Compound	Symmetry	System	Theory	Calculated smallest direct gap [eV]	measured
Tl6SiGeF14	#65	at p = 3 GPa	PBEsol	3.345	-
cubic K2SnCl6	Fm-3m	+0.75% biaxial strain in the (001) plane	LDA	2.113	-
GeIn3SbSe7	#156	-	GLLB-SC	0.894	-
NaP2BiSe6	#4	+0.5% (001) biaxial strain	HSE06@PBE	2.601	-
SrPbZr2O6	Pmm2	-0.8% biaxial strain in the (010) plane	LDA	3.261	-
rutile HfO2	P42/mnm	-	r²SCAN	4.372	HfO2 (phase not stated): smallest direct gap = 5.9 eV
trigonal K2GeF6	-	[0001] axis strained by +1.5%, remaining dimensions unchanged	PBEsol	6.026	-
SnO	#31	shear strain of +1.8% between the [001] and [100] directions	HSE06@PBE	2.556	unstrained SnO (P4/nmm): smallest direct gap = 2.5 eV
M'-TaYO4	#13	+1% (100) biaxial strain	HSE06@PBE	6.364	unstrained TaYO4 (C2/c): band gap = 5.0 eV (transmittance)
RuTiO3	#161	-	PBE+U	0.603	-
wurtzite ZnO	P63mc	+1.5% biaxial strain in the (0001) plane, other dimensions held	HSE06@PBE	2.384	unstrained ZnO (P63mc): band gap = 3.2 eV (300 K)
ordered Sn0.5Si0.5O2	#4	[100] axis strained by +3.6%, remaining dimensions unchanged	HSE06@PBE	4.444	-